formula & symmetry & case & expt. & functional & remark & result \\
\hline
PbHgSe$_2$ & R$\bar{3}$m & - & - & SevenNet-l3i5 (machine-learned potential) & - & formation energy -0.3 eV/atom \\
TaTi$_5$C$_4$Si$_2$ & P$\bar{3}$m1 & [1$\bar{1}$00]–[11$\bar{2}$0] shear strain: +6.75% & - & PW91 & - & density of states within about 0.4 eV of the Fermi level 0.306 states/eV per atom \\
AlIn$_3$O$_6$ & Pm & - & - & SevenNet-l3i5 (machine-learned potential) & - & volume 13 Å³/atom \\
rock-salt indium nitride & - & - & InN (P63mc): volume = 15.39 Å³/atom (diffraction) & GGA-PBE & - & volume 13 Å³/atom \\
NbRuCuAl & Pmmm & - & - & MACE-MPA-0 (machine-learned potential) & doubtful: it relaxed to a cell whose proportions differ from the given one's by over 8% & bulk modulus 184 GPa \\
WPt & Pmma & - & - & CHGNet 0.3.0 (machine-learned potential) & - & volume 16 Å³/atom \\
K4AlTaCl12 & R-3m & - & - & MACE-MPA-0 (machine-learned potential) & doubtful: it relaxed to a cell whose proportions differ from the given one's by over 8% & volume 31 Å³/atom \\
Nb$_3$Co$_3$SnGeSi$_2$ & Pm & - & - & GGA-PBEsol & - & density of states within about 0.2 eV of the Fermi level 0.839 states/eV per atom \\
IrSi & P213 & - & IrSi (Pnma): volume = 13.99 Å³/atom (diffraction) & DFT-LDA & - & volume 13 Å³/atom \\
Zr$_4$Cr$_2$C$_3$N$_3$ & P4mm & magnetic ordering: ferromagnetic & - & DFT-LDA & doubtful: the run may have ended in a false, metastable or unconverged electronic or spin state & density of states within about 0.4 eV of the Fermi level 0.745 states/eV per atom; largest spin moment on one atom 0.000 μB \\
BaSnTi$_2$O$_6$ & Pmm2 & - & - & GGA-PBEsol & - & theoretical band gap 1.3 eV \\
orthorhombic magnesium germanium nitride & Pna2$_1$ & - & MgGeN2 (Pna21): band gap = 4.28 eV (film, optical transmittance) & PBE0@PBE & - & theoretical band gap 4.8 eV \\
PbGe & F$\bar{4}$3m & - & - & PET-OMat-S (machine-learned potential) & - & volume 34 Å³/atom \\
CsPbCl$_2$Br perovskite & P4/mmm & (100) plane strained biaxially by -2.4% & unstrained CsPbCl2Br (alloy, Pnma): band gap = 2.88 eV & PBEsol+D3(BJ) & - & theoretical smallest direct gap 1.216 eV \\
4H-tin disulfide & P6$_3$mc & - & - & DFT-LDA & doubtful: it includes the strain energy of another functional's geometry & energy relative to the Fd-3m structure -5.56 meV/atom \\
TaW4Ru3 & P4/mmm & - & - & GGA-PBE & - & formation energy 0.1 eV/atom \\
RbNa$_2$FeO$_3$ & Pnma & - & - & PBE+U & - & largest spin moment on one atom 4.100 μB \\
Zr3VTi4Si8 & Pmm2 & - & - & revPBE & - & formation energy -0.5 eV/atom \\
InGa$_2$Al$_2$P$_5$ & Cm & - & - & GFN1-xTB (tight binding) & - & lowest optical phonon at the zone centre (negative if imaginary) 61.75 cm⁻¹ \\
IrCoNiSi$_6$ & Imm2 & - & - & GGA-PBE & - & density 6.348 g/cm³; mean distance to the nearest neighbour 2.343 Å; lattice constant a 3.870 Å; lattice constant b 5.560 Å; lattice constant c 11.63 Å; mean distance from the Ir site to its 8 nearest neighbours 2.463 Å \\
Zr$_3$CrN$_4$ & Pm$\bar{3}$m & - & - & GGA-PBEsol & - & density of states within about 0.2 eV of the Fermi level 0.348 states/eV per atom; spin polarisation near the Fermi level 8.69 %; largest spin moment on one atom 2.898 μB \\
InGaP$_2$ & Pmn2$_1$ & - & Ga0.5In0.5P (alloy, F-43m): band gap = 1.92 eV (298 K, totally disordered alloy, near 1:1 Ga:In) & HSE06@PBE & - & theoretical smallest direct gap 1.543 eV \\
Ba$_2$WVO$_6$ & Fm$\bar{3}$m & - & - & PBE+U & - & magnetic moment 0.0 μB/atom \\
SnGe$_2$N$_4$ & P2$_1$/m & - & - & r²SCAN & - & lattice constant a 8.271 Å; lattice constant b 3.191 Å; lattice constant c 8.345 Å; density 5.522 g/cm³; mean distance to the nearest neighbour 1.864 Å; β of the conventional cell 119.1 ° \\